In7P4As3 (Cm, #8); GFN1-xTB (tight binding); shear modulus (Hill average): 19.17 GPa; Young's modulus (Hill average): 52.06 GPa; Poisson's ratio (Hill average): 0.358; Vickers hardness (empirical estimate): 2.895 GPa
Nb2GaN (P6_3/mmc, #194), substitutional Zn impurity at the Ga site, 25% Zn; DFT-PBEsol; density of states within about 0.4 eV of the Fermi level: 0.482 states/eV per atom
L12 FePd3 (Pm-3m), Ta substituting for Pd, 1 in 24; rev-vdW-DF2; largest spin moment on one atom: 3.165 μB
ScRu3Sn2 (P-3m1), (10-10) surface, 3.9 Å film; BEEF-vdW (remark: doubtful: it includes the strain energy of another functional's geometry); surface energy: 1.83 J/m²
CrB-type ScGa; DFT (r2SCAN); lattice constant a: 4.049 Å; lattice constant b: 10.17 Å; lattice constant c: 3.868 Å; density: 4.782 g/cm³; mean distance to the nearest neighbour: 2.698 Å; shortest distance between two atoms: 2.535 Å [expt.: a = 4.022, b = 10.205, c = 3.895 Å (diffraction, on the paper's own axes)]
PVS4 (C2/m); PBEsol+DMFT; largest lasting moment of a d shell in the paramagnet: 1.474 μB; largest instantaneous moment of a d shell: 2.193 μB
1T-VSe2, substitutional Bi impurity at the Se site, 1 in 18; MACE-MPA-0 (machine-learned potential) (remark: doubtful: it includes the strain energy of another functional's geometry); substitution energy: 1.48 eV
LaGa2Al2 (I4/mmm, #139), substitutional Ge impurity at the Al site, 10% Ge; DFT (r2SCAN); lattice constant a: 4.293 Å; lattice constant c: 11.05 Å; mean distance from the doped site to its 4 nearest neighbours: 2.633 Å; change in volume per atom: 0.454 %